Calculated properties

formula & space group & system & theory & remark & result & experimental value \\
\hline
CrWVO$_6$ & P$\bar{4}$2$_1$m & - & PBE & - & total magnetic moment per atom 0.55 μ_B/atom & - \\
tetragonal Sr2HfRuO6 & P4/mmm, tetragonal & - & PBE & doubtful & spin polarization around the Fermi energy -45.58 %; maximum local spin moment 1.413 μ_B & - \\
SnGe$_2$Si$_3$N$_8$ & Pm & - & HSE06@PBE & - & calculated band gap E$_g$ 3.96 eV & - \\
NaMn$_2$InTe$_4$ & I$\bar{4}$2m & [110] axis strained uniaxially by +3% & PBE & - & maximum local spin moment 4.139 μ_B; ΔE vs. the undeformed cell 2.130 meV/atom; uniaxial normal stress (compression negative) 0.694 GPa & - \\
NbWMoS$_6$ & - & atomically thin sheet & r2SCAN & - & E$_{vac}$ − E$_F$ 5.99 eV & - \\
EuRh$_9$Ge$_4$ & I4/mcm & - & PBE+U & - & formation enthalpy -0.41 eV atom⁻¹ & - \\
Na$_2$Au$_2$PbGe & Cm & (001) plane strained biaxially by +4.5% & PBE & - & volume 24.7 Å3/atom & - \\
Ga8P5As3 & Pm & - & GLLB-SC & - & average electron effective mass 0.18 m_e & - \\
cesium cobalt trichloride & P6$_3$/mmc & (0001)-layered antiferromagnetic order & r2SCAN+rVV10 & - & electronic density of states near the Fermi level (within about 0.2 eV) 1.086 states/eV per atom; maximum local spin moment 2.583 μ_B & CsCoCl3 (P63/mmc): ordered moment 3.11 μB (for Co, extrapolated to 0 K, by neutron diffraction, on a single crystal) \\
BVSi$_2$ & R3m & at 8 GPa & PET-OMat-S (machine-learned potential) & - & volume 11.8 Å3/atom & - \\
Ba$_2$TiSnO$_6$ & Pmm2 & (010) plane strained biaxially by -0.5% & rigid-ion Morse (force field) & doubtful & volume 13.4 Å3/atom & - \\
NaYbS2 & R-3m & on the lattice of NaYbSe2 & r2SCAN & - & average electron effective mass 0.62 m_e & - \\
Heusler TiFe2Sn & Fm-3m & - & PBEsol & - & a-axis lattice constant 5.959 Å; crystallographic density D$_x$ 8.737 g/cm^3; average distance from each atom to its closest neighbor 2.580 Å; distance from tin to the closest atom in its first coordination shell 2.580 Å; largest Sn–ligand distance in the first coordination shell 2.580 Å & a = 6.068 Å (diffraction) \\
potassium chloride & - & - & GW (G0W0@LDA) & - & calculated band gap E$_g$ 8.05 eV & band gap 8.5 eV (rock-salt, approximate) \\
TiGe & P6$_3$/mmc & - & RPBE & - & volume 22.2 Å3/atom & - \\
MnFePtCo & P4mm & - & MACE-MPA-0 (machine-learned potential) & - & volume 13.2 Å3/atom & - \\
TlSe-type In$_{0.5}$Ga$_{0.5}$Se & I4/mcm & - & r2SCAN & - & a-axis lattice constant 8.119 Å; lattice parameter c 6.332 Å; crystallographic density D$_x$ 5.450 g/cm^3; average distance from each atom to its closest neighbor 2.617 Å; distance from gallium to the closest atom in its first coordination shell 2.434 Å; largest Ga–ligand distance in the first coordination shell 2.434 Å & a = 8.051, c = 6.317 Å (X-ray diffraction) \\
ordered In$_{0.5}$Al$_{0.5}$P & P3m1 & (11$\bar{2}$0) plane strained biaxially by +1% & PBEsol & - & a-axis lattice constant 4.022 Å; lattice parameter c 6.652 Å; crystallographic density D$_x$ 3.661 g/cm^3; average distance from each atom to its closest neighbor 2.423 Å; distance from aluminum to the closest atom in its first coordination shell 2.380 Å; largest Al–ligand distance in the first coordination shell 2.435 Å & - \\
MnP$_2$O$_7$ & P6$_3$/m & (0001)-layered antiferromagnetic order & PBEsol & - & calculated band gap E$_g$ 1.75 eV & - \\
LaAl$_2$B & P6$_2$22 & +2% [11$\bar{2}$0] uniaxial strain, lateral dimensions fixed & PET-OMAD-S (machine-learned potential) & - & ΔE vs. the undeformed cell 3.557 meV/atom; uniaxial normal stress (compression negative) 3.061 GPa & - \\
magnesium tin nitride & R3m & +3% [0001] uniaxial strain, lateral dimensions fixed & SevenNet-0+D3(BJ) (machine-learned potential) & - & ΔE vs. the undeformed cell 8.721 meV/atom; uniaxial normal stress (compression negative) 6.391 GPa & - \\
LiNaO & P4/nmm & (001) plane strained biaxially by -2.4% & PBE+D3(BJ) & - & volume 9.6 Å3/atom & - \\
ordered Hf$_{0.5}$Zr$_{0.5}$O$_2$ & Pc & (010) plane strained biaxially by +0.5% & PBEsol & without LO-TO splitting & highest optical phonon frequency at Γ 746 1/cm & - \\
Co$_2$PtNi & Cmmm & - & PBE & - & electronic density of states near the Fermi level (within about 0.2 eV) 1.084 states/eV per atom; Fermi velocity averaged over the Fermi surface 3.220 10⁵ m/s; spin polarization around the Fermi energy -67.74 %; maximum local spin moment 1.698 μ_B & - \\